Simulation summary

When Mn1 Ni2 O6 Se1 (R3) is calculated with PBE+U, the max. atomic spin moment m_s is 4.590 μB.
When Ge1 Si7 Sn4 (Pm) is calculated with HSE, the theoretical band gap is 0.81 eV.
We ran GGA-PBE on orthorhombic nickel germanide (+2% biaxial strain in the (010) plane, other dimensions held) and found that its theoretical band gap is 0.00 eV.
When B4 Fe7 Ni1 (Amm2) is calculated with GGA-PBEsol, the density of states within about 0.4 eV of the Fermi energy is 0.784 states/eV per atom, the spin polarization ratio near the Fermi energy is -19.26 % and the max. atomic spin moment m_s is 2.054 μB.
We ran DFT-LDA on Fe2 O6 Pb1 Sr1 (P4/mmm) (at 4 GPa) and found that its density of states within about 0.2 eV of the Fermi energy is 0.350 states/eV per atom, its spin polarization ratio near the Fermi energy is -8.86 % and its max. atomic spin moment m_s is 2.414 μB.
When Mg2GaVP4 (I-4) is calculated with GGA-PBEsol, the lowest zone-center optical phonon frequency (negative if imaginary) is 76.98 cm-1.
When Cd1 La2 Mn1 O6 (R-3) is calculated with r²SCAN, the max. atomic spin moment m_s is 2.880 μB.
When Mo1 Te4 W1 (Pm) is calculated with MS2, the density of states within about 0.4 eV of the Fermi energy is 0.317 states/eV per atom.
When Sn2ZrTiO6 (P4mm) is calculated with DFT-LDA, the volumetric mass density is 6.061 g/cm^3, the ⟨d_NN⟩ is 2.017 Å, the unit-cell edge length a is 3.905 Å, the unit-cell parameter c is 8.490 Å and the mean distance d_avg of the 4 nearest atoms from the Sn site is 2.376 Å.
We ran PBE+D3(BJ) on W2Mo2S5Se3 (P3m1) (+3% biaxial strain in the (0001) plane, other dimensions held) (remark: doubtful: the smearing may have much effect on the result) and found that its theoretical band gap is 0.00 eV.
When zincblende niobium nitride is calculated with GGA-PBE, the density of states within about 0.2 eV of the Fermi energy is 0.706 states/eV per atom and the ⟨v_F⟩ is 3.640 10⁵ m/s.
We ran GLLB-SC on cubic perovskite lead hafnate and found that its theoretical band gap is 4.68 eV. When PbHfO3 (perovskite, Pbam) is measured, the band gap is 3.4 eV (optical measurement).
When Cr3 Se6 Ti1 (R3) is calculated with DFT-LDA, the max. atomic spin moment m_s is 2.881 μB.
When Al1 Ga1 N2 (P3m1) (-0.75% biaxial strain in the (0001) plane) is calculated with HSE06@PBE, the theoretical lowest direct bandgap is 4.028 eV.
When S2 W1 Zr1 (Pmm2) is calculated with GFN1-xTB (tight binding) (remark: doubtful: it relaxed to a cell whose proportions differ from the given one's by over 8%), the density of states within about 0.2 eV of the Fermi energy is 0.830 states/eV per atom and the ⟨v_F⟩ is 2.165 10⁵ m/s.
When CrSnO4 (Cmmm) is calculated with GGA-PBEsol, the theoretical band gap is 0.00 eV.
When FeTi2CSn (P4/mmm) is calculated with MACE-MPA-0 (machine-learned potential) (remark: not the ground state), the formation energy per atom is -0.42 eV/atom.
We ran GGA-PBEsol on Al1 Nb2 O8 Sc1 (C222) (+1.2% biaxial strain in the (010) plane) and found that its E_strain is 3.293 meV per atom and its ⟨σ_∥⟩ (tension positive) is 3.738 GPa.
We ran DFT-LDA on Mg1 O2 Zn1 (R-3m) (-1.5% biaxial strain in the (0001) plane, other dimensions held) and found that its E_strain is 6.372 meV per atom and its ⟨σ_∥⟩ (tension positive) is -7.404 GPa.
We ran SevenNet-0 (machine-learned potential) on GeSnO4 (P-6m2) and found that its V/N is 25.2 A^3/atom.
We ran DFT-LDA on Co3 Ni1 Si8 (Pm-3m) (-1% uniaxial strain along [110]) and found that its density of states within about 0.4 eV of the Fermi energy is 0.295 states/eV per atom.
When β-GaAlO₃ is calculated with PBE0@PBE, the theoretical band gap is 5.50 eV. When GaAlO3 (alloy, R-3c) is measured, the band gap is 6.45 eV (film, XPS energy-loss onset).
When F2 Pb1 S2 Si1 (Pmn2₁) is calculated with rev-vdW-DF2, the reciprocal of the direction-averaged inverse hole effective mass is 1.387 mₑ.
When a 2D sheet of platinum disulfide is calculated with GGA-PBE, the average in-plane Young's modulus Y_2D is 81.59 N/m.
We ran rigid-ion Morse (force field) on Mg1 O8 Sc4 Zn1 (F-43m) and found that its V/N is 11.9 A^3/atom.
We ran r²SCAN on hexagonal HfRuP (remark: doubtful: it includes the strain energy of another functional's geometry) and found that its formation energy per atom is -1.15 eV/atom.
We ran rev-vdW-DF2 on Pt5S7Se3 (P3m1) (+1.6% uniaxial strain along [1-100], other dimensions held) and found that its ⟨d_NN⟩ is 2.446 Å, its shortest S–neighbor distance in the first coordination shell is 2.420 Å and its longest S–neighbour distance in the first coordination sphere is 2.443 Å.
We ran PET-OMAD-S (machine-learned potential) on NiAs-type SnCu (P6₃/mmc) (+1.5% uniaxial strain along [0001]) and found that its V/N is 18.4 A^3/atom. Experiment gives unstrained SnCu (P63/mmc) a volume of 19.33 Å³/atom (diffraction).
We ran PET-OMAD-S (machine-learned potential) on Al4 As3 P1 (I-42m) and found that its second-order elastic constant C44 is 49.12 GPa, its Voigt-Reuss-Hill Poisson ratio ν_VRH is 0.276, its Vickers hardness (empirical model) is 5.626 GPa, its aggregate compressional wave velocity V_P is 5.959 km s⁻¹, its transverse elastic wave velocity in the polycrystal is 3.313 km s⁻¹ and its Debye temperature from elastic constants is 390.6 K.
When Ta1 W1 (Cmmm) is calculated with DFT-LDA, the lowest zone-center optical phonon frequency (negative if imaginary) is 146.7 cm-1.
When As4 B2 Ba3 (P2₁2₁2₁) is calculated with GGA-PBE, the reciprocal of the direction-averaged inverse hole effective mass is 1.337 mₑ.
When Al1 Li2 Rh1 (F-43m) is calculated with vdW-DF, the theoretical band gap is 0.00 eV.